{"compound": "galena (PbS)", "space_group": "Fm-3m", "system": "+0.5% uniaxial strain along [110]", "method": "PBEsol", "cell volume per atom [Å³ per atom]": 25.6, "measured": "unstrained PbS (Fm-3m): volume 26.15 Å³/atom (diffraction)"}
{"compound": "BaSrPdGa", "space_group": "R3m", "system": "at 2 GPa", "method": "MS1", "cell volume per atom [Å³ per atom]": 33.5}
{"compound": "Re₃Si", "space_group": "Pm-3n", "method": "PBEsol", "theoretical density [g cm⁻³]": 17.31, "mean distance to the closest neighbouring atom [angstrom]": 2.485, "cell parameter a [angstrom]": 4.828, "mean distance d_avg of the 14 nearest atoms from the Re site [angstrom]": 2.806}
{"compound": "Re₂MoS₅Se", "space_group": "Cm", "method": "r2SCAN+D3(BJ)", "remark": "without LO-TO splitting", "highest optical phonon frequency at Γ [cm-1]": 428}
{"compound": "ZnSiP₂", "space_group": "P-4m2", "method": "LDA", "cell volume per atom [Å³ per atom]": 18.3}
{"compound": "InGaAl2N4", "space_group": "Cm", "method": "r2SCAN", "remark": "without LO-TO splitting", "highest optical phonon frequency at Γ [cm-1]": 730}
{"compound": "MgRh₅", "space_group": "P-62m", "system": "+2% biaxial strain in the (0001) plane", "method": "r2SCAN", "remark": "without LO-TO splitting", "highest optical phonon frequency at Γ [cm-1]": 301}
{"compound": "AuAsS2", "space_group": "Pm", "method": "HSE06+D3", "cell volume per atom [Å³ per atom]": 24.8}
{"compound": "PtS", "space_group": "P4₂/m", "method": "TPSSh", "calculated Eg^dir [eV]": 1.072, "measured": "PtS (P42/mmc): optical gap 0.8 eV (298 K)"}
{"compound": "MnAu₅", "space_group": "P-62m", "system": "at 6 GPa", "method": "r2SCAN", "cell parameter a [angstrom]": 4.939, "cell parameter along the c axis [angstrom]": 4.713, "theoretical density [g cm⁻³]": 17.34, "mean distance to the closest neighbouring atom [angstrom]": 2.824, "shortest bond length from Mn to its first coordination sphere [angstrom]": 2.851, "distance from Mn to its farthest first-shell neighbor [angstrom]": 2.857}
{"compound": "SrAl₂P₂", "space_group": "P6₃/mmc", "system": "on the lattice of SrAl2As2", "method": "HSE06", "calculated Eg [eV]": 0.78}
{"compound": "B₂AsP", "space_group": "P-4m2", "method": "PET-OMAD-S (machine-learned potential)", "cell volume per atom [Å³ per atom]": 12.6}
{"compound": "CaC₂N₂S₂", "space_group": "C2/c", "method": "r2SCAN+SOC", "E_f [eV/atom]": -0.56}
{"compound": "V₂Ga", "space_group": "I4/mmm", "method": "LDA", "E_f [eV/atom]": -0.23}
{"compound": "ordered Ge₀.₅Si₀.₅O₂", "space_group": "Cmmm", "method": "HSE06", "calculated Eg^dir [eV]": 5.317}
{"compound": "VNiAs", "space_group": "P-62m", "method": "r2SCAN", "E_f [eV/atom]": -0.42}
{"compound": "RuPdSi₂", "space_group": "Pmc2₁", "method": "r2SCAN+rVV10", "cell volume per atom [Å³ per atom]": 13.9}
{"compound": "ZrPtS₂Se₂", "space_group": "C2/m", "method": "r2SCAN+rVV10", "remark": "without LO-TO splitting", "highest optical phonon frequency at Γ [cm-1]": 322}
{"compound": "ordered In₀.₇₅Al₀.₂₅As", "space_group": "R3m", "method": "r2SCAN", "cell volume per atom [Å³ per atom]": 27.0}
{"compound": "CsKAg₂ZrS₄", "space_group": "P2", "method": "SCAN+rVV10", "remark": "doubtful", "directionally averaged hole effective mass (harmonic mean) [m0]": 0.805}
{"compound": "CaYCuSi", "space_group": "F-43m", "method": "PBEsol", "frequency of the lowest Γ-point optical mode (negative values denote imaginary frequencies) [cm-1]": 91.17, "λe-ph": 0.328, "average distance an electron travels between collisions at 300 K [nm]": 8.787}
{"compound": "Mg₂Zn₂S₃Se", "space_group": "P3m1", "system": "-1% uniaxial strain along [11-20]", "method": "HSE12s", "calculated Eg [eV]": 3.04}
{"compound": "Be₂CdS₂Se", "space_group": "Cmc2₁", "method": "MS-PBEl", "electron effective mass [m0]": 0.53}
{"compound": "alpha-AgGaO₂", "system": "+1% uniaxial strain along [11-20]", "method": "r2SCAN", "strain energy Es [meV atom⁻¹]": 0.788, "uniaxial stress (tension positive) [GPa]": 2.090}
{"compound": "Al2ScSn", "space_group": "P4/mmm", "system": "on the lattice of Mg2ScSn", "method": "rSCAN", "remark": "doubtful", "average electron speed at the Fermi level [10⁵ m/s]": 6.013}
{"compound": "BaLaCu2Sb2", "space_group": "P-3m1", "method": "PBEsol", "cell volume per atom [Å³ per atom]": 25.9}
{"compound": "MgTiRuIr", "space_group": "Imm2", "method": "WC", "DOS within ~0.4 eV of EF [states/eV per atom]": 0.687}
{"compound": "Rb3K3OS2", "space_group": "Fmm2", "method": "r2SCAN", "directionally averaged hole effective mass (harmonic mean) [m0]": 0.964}
{"compound": "ZnZrNi₂", "space_group": "P4/mmm", "system": "on the lattice of MgZrNi2", "method": "HSE06", "calculated Eg [eV]": 0.00}
{"compound": "FeIn3", "space_group": "P42/mnm", "system": "on the lattice of RuIn3", "method": "r2SCAN", "frequency of the lowest Γ-point optical mode (negative values denote imaginary frequencies) [cm-1]": 31.80}
{"compound": "TiNbAl4", "space_group": "F-43m", "method": "r2SCAN", "λe-ph": 0.278, "average distance an electron travels between collisions at 300 K [nm]": 7.844}
{"compound": "Cu₅NiCo₂", "space_group": "I4/mmm", "method": "r2SCAN", "net magnetic moment μ [μ_B/atom]": 0.51}